Simulation summary

1. Ga6N3PAs2 [P31m]: HSE (remark: without LO-TO splitting) ω_max(Γ) 588 1/cm
2. GaAlN2 [P4/nmm], (001)-plane biaxial strain: -0.8%: GGA-PBEsol ΔE vs. the undeformed cell 1.736 meV atom⁻¹, average in-plane stress (tensile positive) -3.594 GPa
3. GaAlNP [P3m1], using the GaAlNAs cell parameters: SevenNet-l3i5 (machine-learned potential) (remark: without LO-TO splitting) ω_max(Γ) 627 1/cm
4. Zn2PtAg [Pmmm]: GGA-PBEsol (remark: without LO-TO splitting) ω_max(Γ) 191 1/cm
5. aluminum nitride (AlN) [P4_2/mnm], (110)-plane biaxial strain: -2%: GGA-PBEsol (remark: without LO-TO splitting) ω_max(Γ) 839 1/cm [experimental value: AlN (F-43m): highest zone-centre phonon 646 cm⁻¹ (film, infrared spectroscopic ellipsometry)]
6. TaTiW2 [Imm2]: MACE-MPA-0 (machine-learned potential) cell volume per atom 16.6 Å³ per atom
7. Y2NiZnC [P4/mmm]: HSE density of states within about 0.2 eV of the Fermi energy 0.613 states/eV per atom, Hill shear modulus 42.17 GPa, Young's modulus (Voigt–Reuss–Hill average) 111.1 GPa, elastic tensor component C11 187.2 GPa, elastic tensor component C12 28.90 GPa, elastic tensor component C13 69.84 GPa
8. InPS3Se [P1], -1.5% uniaxial deformation along [001]: GW (G₀W₀@HSE06) computed lowest direct band-gap energy E_dir 3.934 eV
9. Pb5CdS6 [P-3m1]: GGA-PBEsol hole effective mass mh* harmonically averaged over directions 0.191 m_e, Hill shear modulus 27.55 GPa, Young's modulus (Voigt–Reuss–Hill average) 72.22 GPa, elastic tensor component C11 95.21 GPa, elastic tensor component C12 46.03 GPa
10. KLiSnS2 [C2/m]: HSE unit cell dimension a 15.85 Å, cell parameter along the b axis 3.990 Å, unit-cell edge length c 8.817 Å, crystallographic density Dx 2.772 g/cm^3, avg. NN distance rNN 2.566 Å, lattice parameter β (conventional cell) 100.3 °
11. luzonite-type InGa3N4: HSE computed band gap 2.15 eV [experimental value: In0.25Ga0.75N (alloy, wurtzite, P63mc): band gap 2.71 eV (film, spectroscopic ellipsometry)]
12. CrCuTe4 [P2/m], +1.5% biaxial strain in the (100) plane: HSE density of states within about 0.2 eV of the Fermi energy 0.176 states/eV per atom, spin polarization near EF 36.32 %, largest atomic spin magnetic moment 3.434 μB, ΔE vs. the undeformed cell 2.995 meV atom⁻¹, average in-plane stress (tensile positive) 1.172 GPa
13. TaNbV2N4 [Pmm2]: HSE12s computed band gap 0.00 eV
14. Y2CuAgSn [Amm2], under 4 GPa pressure: HSE density of states within about 0.2 eV of the Fermi energy 0.537 states/eV per atom
15. Fr2ZnF5 [P4/mmm], -2% uniaxial deformation along [110]: HSE computed band gap 0.00 eV
16. TiMo3 [Immm]: EAM (force field) ω_max(Γ) of the simulation cell 291.4 1/cm
17. α-arsenic selenide, -2% uniaxial deformation along [001]: rVV10 computed band gap 0.99 eV [experimental value: unstrained As2Se3 (P21/c): band gap 2.1 eV (crystalline)]
18. AuZnIn [F-43m]: PET-OMAD-S (machine-learned potential) lowest zone-center optical phonon frequency (negative if imaginary) 115.6 1/cm
19. NiCu2Al [P4/mmm]: r²SCAN cell volume per atom 11.6 Å³ per atom
20. cadmium telluride (CdTe) [P3m1]: PBE0+SOC computed lowest direct band-gap energy E_dir 1.942 eV [experimental value: CdTe (zinc blende, F-43m): band gap 1.5 eV]
21. silicon (Si) [C2/m], under 2 GPa pressure: GGA-PBEsol (remark: doubtful: two programs disagree under PBEsol) isotropic average of the lattice thermal conductivity tensor at 300 K 44.35 W m⁻¹ K⁻¹, mean phonon thermal conductivity κph at 300 K, excluding phonon-isotope scattering 45.61 W m⁻¹ K⁻¹ [experimental value: Si (Fd-3m): thermal conductivity 1.45 W/(cm K) (n-type)]
22. yttrium dicarbide (YC2) [Fmmm]: r²SCAN density of states within about 0.4 eV of the Fermi energy 0.254 states/eV per atom
23. SrHN [I4mm]: GGA-PBEsol hole effective mass mh* harmonically averaged over directions 0.804 m_e, Hill shear modulus 25.05 GPa, Young's modulus (Voigt–Reuss–Hill average) 66.22 GPa, elastic tensor component C11 132.4 GPa, elastic tensor component C12 27.65 GPa
24. Ni2Ga2Pb [P-3m1]: HSE lowest zone-center optical phonon frequency (negative if imaginary) 80.57 1/cm
25. CaClI [C2/m], -3% uniaxial strain along [001]: SevenNet-l3i5+D3(BJ) (machine-learned potential) lowest zone-center optical phonon frequency (negative if imaginary) 37.19 1/cm
26. Sc4AsTe3 [Cmmm]: DFT-LDA E_form -1.31 eV/atom
27. Pt2CuLi [Fm-3m]: r²SCAN+D3(BJ)-ATM E_form -0.33 eV/atom
28. NbCu [P4/mmm]: r²SCAN+SOC density of states within about 0.2 eV of the Fermi energy 0.840 states/eV per atom, mean magnitude of the group velocity on the Fermi surface 5.163 10⁵ m/s
29. CdBe2Zn2Se5 [R3m]: r²SCAN crystallographic density Dx 5.046 g/cm^3, avg. NN distance rNN 2.341 Å, unit cell dimension a 3.916 Å, unit-cell edge length c 48.78 Å, Be-site bond length averaged over the 4 nearest neighbours 2.320 Å
30. PtTiGa [P6_3/mmc]: MACE-MPA-0 (machine-learned potential) cell volume per atom 15.7 Å³ per atom
31. LiGaF4 [Cmmm]: PET-MAD-S 1.6 (machine-learned potential) lowest zone-center optical phonon frequency (negative if imaginary) 49.16 1/cm, isotropic average of the lattice thermal conductivity tensor at 300 K 7.153 W m⁻¹ K⁻¹, mean phonon thermal conductivity κph at 300 K, excluding phonon-isotope scattering 7.184 W m⁻¹ K⁻¹
32. BaCu2Al [R-3m], +0.75% uniaxial deformation along [0001]: HSE (remark: without LO-TO splitting) ω_max(Γ) 295 1/cm